Computed values

TiSn2S3Se3 in P3m1, no. 156, -1.6% biaxial strain in the (0001) plane; vdW-DF; density of states within about 0.2 eV of the Fermi level: 0.086 states/eV per atom; energy relative to the unstrained cell: 5.108 meV/atom; mean in-plane stress, positive in tension: -1.971 GPa
BiSbTe3 in C2; SevenNet-l3i5 (machine-learned potential) (remark: doubtful: it relaxed to a cell whose proportions differ from the given one's by over 8%; without LO-TO splitting); highest zone-center phonon: 140 cm-1 [measured: BiSbTe3 (alloy, R-3m): highest zone-centre phonon 155.5 cm⁻¹ (Raman)]
Sn3AlN in Pm-3m, no. 221; LAK; volume: 21.8 Å³/atom
ordered Mg0.4Cd0.2Zn0.4O in R3m, no. 160, +2.25% biaxial strain in the (10-10) plane; LDA; hole mass (harmonic mean over directions): 0.478 m_e; energy relative to the unstrained cell: 7.081 meV/atom; mean in-plane stress, positive in tension: 4.099 GPa
BaTiO3 in Amm2, no. 38, at 3 GPa; GGA-PBE; longest distance from O to its first shell of neighbours: 1.998 Å; change in volume: -2.984 %
Ta2WMoP4 in Pm; GGA-PBE; density of states within about 0.2 eV of the Fermi level: 0.467 states/eV per atom
TiIr3O8 in Cmmm, no. 65, -1% uniaxial strain along [001]; RPBE (remark: doubtful: the average over energy may be far from the value at the Fermi level itself, and can even change the other way); density of states within about 0.4 eV of the Fermi level: 0.409 states/eV per atom
PtPdSi in P-62m, no. 189, -1.5% biaxial strain in the (0001) plane; LDA; calculated band gap: 0.00 eV
Na4GdSn6 in P63/mmc; PBE+U; calculated gap between filled and empty bands at the mesh's k-points, which can be wider than the band gap (0 if under 0.1 eV): 0.00 eV
TaCrN2 in P-6, no. 174; GGA-PBE (remark: doubtful); largest spin moment on one atom: 1.526 μB
RbBi2 in Fd-3m, no. 227, on the lattice of CsBi2; revPBE+D3(BJ) (remark: doubtful); density of states within about 0.2 eV of the Fermi level: 0.676 states/eV per atom
hcp Fe, +1.5% biaxial strain in the (10-10) plane; EAM (force field) (remark: without LO-TO splitting); highest zone-center phonon: 311 cm-1